DFT results

r²SCAN run on BCNa in P6₃/mmc finished: volume = 9.5 Å³/atom
r²SCAN run on C₄S₁₄Sc₃Ta₈Tl₂ in P-3 finished: volume = 22.2 Å³/atom
r²SCAN run on BaF2 in P-62m finished: volume = 17.8 Å³/atom; vs lab value: BaF2 (Fm-3m): volume 19.86 Å³/atom (diffraction)
r2SCAN+rVV10 run on BiInSe₃ in R3m finished: volume = 27.2 Å³/atom
r2SCAN+U run on NaMg3Ti7SiO16 in P1 finished: volume = 11.1 Å³/atom
r2SCAN+U run on manganese(II) orthovanadate in P4₃32 finished: volume = 11.9 Å³/atom; vs lab value: Mn3V2O8 (Cmce): volume 11.99 Å³/atom (diffraction)
r2SCAN+rVV10 run on (COS)(CO2)5 in P21 finished: volume = 15.1 Å³/atom
revTPSS run on K₂O₂Zn in I4/mmm finished: volume = 20.5 Å³/atom
r²SCAN run on AsGeHf₂IrLu in Pmmn finished: volume = 19.7 Å³/atom
r2SCAN0 run on BaCa₂₃O₃₂Zr₄ in Cmmm finished: volume = 14.6 Å³/atom
r²SCAN run on Bi₂Ge₂O₇ in Fd-3m finished: volume = 11.9 Å³/atom
r²SCAN run on FeRh2Cu in Fm-3m finished: volume = 13.0 Å³/atom
r2SCAN+rVV10 run on AsCdClMg in I2₁2₁2₁ finished: volume = 27.6 Å³/atom
r²SCAN run on Be₄CoSi in P-6m2 finished: volume = 8.5 Å³/atom
r²SCAN run on YMgScO4 in Pnma finished: volume = 11.3 Å³/atom
GGA-PBEsol run on C₅Hf₆Hg₄ in P-3m1 finished: volume = 16.1 Å³/atom
r²SCAN run on Fe13Al in P4/mmm finished: volume = 11.9 Å³/atom
r²SCAN run on CaHo₂Sb₂Se₂Sr in I4/mmm finished: volume = 29.0 Å³/atom
r2SCAN+rVV10 run on Bi₅CsZr₃ in P6/mmm finished: volume = 33.5 Å³/atom
r²SCAN run on N₃RbZr₂ in P6₃/mmc, no spin finished: volume = 14.8 Å³/atom
r²SCAN run on Mn₂SiW in Fm-3m finished: volume = 11.9 Å³/atom
r²SCAN run on GdO₁₂Sc₂Y₂Zr in P1 finished: volume = 12.1 Å³/atom
r²SCAN run on CuMnS₂ in Cm finished: volume = 17.1 Å³/atom
r²SCAN run on Au₃Ge₂P₄ in C2/c finished: volume = 19.6 Å³/atom
r²SCAN run on Ag₇O₂₄V₈ in Pm finished: volume = 12.6 Å³/atom
r2SCAN+rVV10 run on I₃InV in P6₃/mmc finished: volume = 35.0 Å³/atom
r2SCAN+U run on Mg₆O₉V₂ in P-31m finished: volume = 9.7 Å³/atom
r²SCAN run on CCaLa₈Ru₂₇Si₁₇ in Cm finished: volume = 16.4 Å³/atom
r²SCAN run on BaTiTeO6 in Pnma finished: volume = 13.1 Å³/atom
r²SCAN run on Be₂CdS₃ in Cmc2₁ finished: volume = 17.4 Å³/atom
r2SCAN+rVV10 run on AsGa₄Sb₃ in C2 finished: volume = 26.9 Å³/atom
r²SCAN run on AlGa₃O₆ in R-3 finished: volume = 9.3 Å³/atom